Computed values

Q: What does DFT-HSE06 give for antifluorite Li2Se (Fm-3m) (+0.5% biaxial strain in the (110) plane)?
A: The calculated band gap is 4.25 eV.

In experiments on unstrained InTe (I4/mcm), the band gap is 0.22 eV (polycrystal, optical absorption).
Task: estimate the PBE+D3(BJ) result for InTe (C2/m) (-1.5% biaxial strain in the (001) plane) (remark: doubtful: the gap is so narrow that the bands may be crossed or inverted).
Answer: calculated band gap 0.12 eV

Q: What does MEAM (force field) give for MnFe2 (C2/m) (-2.4% uniaxial strain along [001]) (remark: doubtful)?
A: The energy relative to the unstrained cell is 3.351 meV/atom and the uniaxial stress, positive in tension is -3.891 GPa.

Task: estimate the revPBE result for ScGaO3 (C2/m).
Answer: calculated smallest direct gap 3.683 eV